Simulation summary

r2SCAN meta-GGA run on monoclinic Li4Sn3O8 (No. 12) finished: volume per atom = 11.0 Å³ per atom
r2SCAN meta-GGA run on MgAuGa2 (P63mc) finished: volume per atom = 18.5 Å³ per atom
DFT (PBE) run on LiZr5Sb3 (P63/mcm) finished: heat of formation = -0.59 eV atom⁻¹
DFT (PBE) run on tetragonal AgPO3 (No. 98) finished: volume per atom = 32.0 Å³ per atom [experiment: AgPO3 (P21/c): volume 13.24 Å³/atom (293 K, diffraction)]
r2SCAN meta-GGA run on monoclinic KY(CO3)2 (No. 15) finished: heat of formation = -2.32 eV atom⁻¹
DFT-LDA run on cubic perovskite LiBaF3, compare: mixture finished: V0 (LDA) = 11.75 Å³ per atom, E_f (LDA) = -3.773 eV atom⁻¹
r2SCAN meta-GGA run on cubic AlTi3CN3 (No. 221) finished: ρ = 4.95 g/cm^3, cohesive energy = 6.44 eV atom⁻¹, electronic DOS g(EF) = 0.28 per eV per atom
DFT (PBE) run on tetragonal Rb2Te (No. 129) finished: ρ = 3.38 g/cm^3, decomposition energy (negative if stable) = 54 meV/atom, cohesive energy = 2.28 eV atom⁻¹ [experiment: Rb2Te (phase not stated): density 3.62 g/cm³ (pycnometric)]
r2SCAN meta-GGA run on hexagonal BaRh5 (No. 191) finished: heat of formation = 0.04 eV atom⁻¹
r2SCAN+U run on orthorhombic AlGeMoO6 (No. 65) finished: shear modulus G = 144 GPa, tensile modulus = 362 GPa
DFT (PBE) run on tetragonal BaTeS2 (No. 113) finished: volume per atom = 27.6 Å³ per atom
r2SCAN+rVV10 run on NiPdTe2 (P-3m1) finished: heat of formation = -0.26 eV atom⁻¹
r2SCAN+U+rVV10 fit to orders run on cubic MnBr2 (No. 224) finished: spin-wave bandwidth from exchange constants fitted to magnetic orderings = 14 meV, Curie-Weiss temperature from energy mapping = -148 K, spin-wave velocity vsw from exchange constants fitted to different magnetic orders = 6.0 km s⁻¹ [experiment: MnBr2 (P-3m1): Curie-Weiss temperature -2 K]
HSE06 hybrid DFT run on MgWO4 (Cmcm) finished: computed E_gap = 6.34 eV [experiment: MgWO4 (wolframite, monoclinic, P2/c): band gap 4.06 eV]
r2SCAN meta-GGA run on LiZnGaSe3 (Cm) finished: net spin moment = 0.00 μB per atom
r2SCAN meta-GGA run on KP2O5F (P1) finished: ρ = 2.11 g/cm^3, decomposition energy (negative if stable) = 2 meV/atom, cohesive energy = 4.93 eV atom⁻¹
r2SCAN meta-GGA run on monoclinic K4As2O7Br2 (No. 5) finished: volume per atom = 21.4 Å³ per atom
r2SCAN+rVV10 run on monoclinic Lu3InSe6 (No. 12) finished: net spin moment = 0.00 μB per atom
DFT (PBE) run on orthorhombic Sc6NiSi3 (No. 63), no spin finished: heat of formation = -0.65 eV atom⁻¹
r2SCAN+U run on trigonal KCr3O8 (No. 164) finished: ρ = 2.98 g/cm^3
HSE06 hybrid DFT run on W3TeI4 (P-1) finished: computed E_gap = 1.85 eV
r2SCAN meta-GGA run on trigonal Sr2Mn4GeP3 (No. 156) finished: heat of formation = -0.81 eV atom⁻¹
HSE06 hybrid DFT run on orthorhombic ErGaO3 (No. 63) (remark: 4f levels left out) finished: computed minimum vertical gap between the valence and conduction bands = 5.43 eV
r2SCAN+U+rVV10 fit to orders, Monte Carlo run on monoclinic Co2FeO3F (No. 12), transition: Curie finished: TC (energy-mapping method) = 237 K